| Formula | Symmetry | System | lab value | Method | Remark | Result |
|---|---|---|---|---|---|---|
| intermetallic Mg3Au2Zn2 | Cmmm | (100) slab, 10.1 Å film | - | r2SCAN meta-GGA | doubtful | density of states within about 0.2 eV of the Fermi level 0.307 states/eV per atom |
| Nb2Au | P4/nmm | - | - | AM05 | - | calculated band gap 0.00 eV |
| strontium calcium mercury arsenide (SrCaHgAs2) | Cmc2_1 | - | - | PBEsol+D3 | doubtful: the gap is so narrow that the bands may be inverted | electron effective mass 0.05 electron masses |
| zirconium titanium tantalum nitride (Zr3Ti2TaN6) | C2/m | - | - | r2SCAN meta-GGA | - | formation energy -1.77 eV per atom |
| intermetallic TaRuNi4 | F-43m | V_Ni^{0} defect, 24-atom cell | - | r2SCAN meta-GGA | - | mean outward shift of the defect site's first shell of neighbours -0.090 Å; largest shift of a host atom 0.109 Å |
| hafnium platinum nickel silicide (Hf2PtNiSi2) | R3m | - | - | LAK | - | volume 17.6 Å³ per atom |
| ordered Mg0.5Zn0.5O | P-42_1m | Mg_Zn^{0} defect (site 1 of 2), 32-atom cell | Mg0.5Zn0.5O (alloy, P63mc): band gap = 4.5 eV (film) | r2SCAN meta-GGA | - | calculated widest gap near the Fermi level 2.529 eV; calculated gap between filled and empty levels 2.529 eV |
| LuH2O2Cl | Pnma | S substituting for O (site 1 of 2), 1 in 16 | - | DD-RSH-CAM | - | calculated widest gap near the Fermi level 7.213 eV; calculated gap between filled and empty levels 7.213 eV |
| Sc2IrPtIn4 | Amm2 | neutral In vacancy (12-fold site), 24-atom cell, from the pure elements | - | DFT-LDA | doubtful: it includes the strain energy of another functional's geometry | formation energy 2.27 eV |
| MgNiIn | Pnma | (100) surface, 4.3 Å film | - | HSE12s+SOC | - | work function 3.53 eV |
| intermetallic Pt7Cu5 | P4mm | - | - | r2SCAN+SOC | - | density of states within about 0.4 eV of the Fermi level 0.912 states/eV per atom |
| intermetallic YHfIr2 | Immm | - | - | HSE06 hybrid DFT | - | density of states within about 0.4 eV of the Fermi level 0.417 states/eV per atom |
| intermetallic TaPd2 | Immm | (100) slab, 7.1 Å film | - | r2SCAN+SOC | doubtful: it includes the strain energy of another functional's geometry | surface energy 2.36 J/m² |
| In5Ga3Sb8 | P1 | neutral Ga-on-In antisite (site 4 of 5), 32-atom cell | - | r2SCAN meta-GGA | - | calculated gap between filled and empty levels 0.026 eV |
| magnesium palladium oxide (MgPd3O6) | Cmmm | V_O^{0} defect (3-fold site), 40-atom cell | - | r2SCAN meta-GGA | - | calculated widest gap near the Fermi level 0.214 eV; calculated gap between filled and empty levels 0.214 eV |
| intermetallic La2PtPd5 | Pbam | - | - | DFT-LDA | - | density of states within about 0.4 eV of the Fermi level 0.400 states/eV per atom |
| Sc3VRu4 | P4/mmm | (110) surface, 4.4 Å film | - | PET-OMat-S (machine-learned potential) | - | surface energy 1.82 J/m² |
| intermetallic Cr2Rh3Zn | P4/mmm | (101) slab, 8.5 Å film | - | r2SCAN meta-GGA | - | density of states within about 0.2 eV of the Fermi level 0.871 states/eV per atom; spin polarisation near the Fermi level 60.58 %; largest spin moment on one atom 3.675 μB |
| lanthanum iridium arsenide (LaIrAs2) | - | (11-20) thin film, about 10 Å thick (on the ordered crystal's own axes), with Ce for the outermost La | - | DFT (PBEsol) | - | work function 3.91 eV |
| intermetallic ZrVAg | P4/nmm | (100) slab, 10.7 Å film | - | HSE06 hybrid DFT | doubtful: it includes the strain energy of another functional's geometry | surface energy 1.77 J/m² |
| ordered Cd0.5Hg0.5S | P3m1 | (11-20) slab, 6.2 Å film | - | HSE12s | - | calculated smallest direct gap 2.631 eV |
| intermetallic IrCo8 | I4/mmm | (001) slab, 5.3 Å film | - | HSE06 hybrid DFT | doubtful: the cells may be in different spin or electronic states, so their differences needn't come from the stated change | work function 4.33 eV |
| potassium mercury phosphide (K4HgP2) | R-3m | (11-20) slab, 8.4 Å film | - | PET-OMat-S (machine-learned potential) | - | surface energy 0.26 J/m² |
| thallium aluminum iodide (TlAlI4) | P2_1/c | Te_I defect (site 1 of 4), 1 in 16 | - | HSE06 hybrid DFT | - | calculated widest gap near the Fermi level 2.056 eV; calculated gap between filled and empty levels 1.623 eV; net spin moment of the cell 1 μB; largest spin moment on one atom 0.421 μB |
| ordered Mg0.5Hg0.5S | R-3m | I_S defect, 1 in 14 | - | r2SCAN meta-GGA | - | calculated widest gap near the Fermi level 1.215 eV; calculated gap between filled and empty levels 0.000 eV |
| ordered PdSe0.5S1.5 | P2_1 | (100) slab, 5.8 Å film | - | r2SCAN meta-GGA | - | electron affinity 4.74 eV |
| yttrium tantalum germanide (YTaGe) | I4/mmm | Ta_i^{0} defect, 30-atom cell, from the pure elements | - | r2SCAN meta-GGA | - | formation energy 4.64 eV |
| NaGeCl3 | R3c | - | - | r2SCAN50 | - | calculated widest gap near the Fermi level 7.190 eV; calculated gap between filled and empty levels 7.190 eV |
| cesium copper carbide (CsCuC2) | P4_2/mmc | N_C defect, 1 in 16 | - | AM05 | doubtful | net spin moment of the cell 0.217 μB; largest spin moment on one atom 0.051 μB |
| Ca2TeCl2 | P-3m1 | (11-20) slab, 9.0 Å film | - | DFT-LDA | - | ionization energy 4.93 eV |
| intermetallic TaPt2 | I4/mmm | (001) slab, 8.4 Å film | - | PET-MAD-S 1.6 (machine-learned potential) | - | surface energy 2.34 J/m² |
| SnSbAs2 | R3m | Bi substituting for Sn, 25% Bi | - | DFT-LDA | - | density of states within about 0.4 eV of the Fermi level 0.369 states/eV per atom |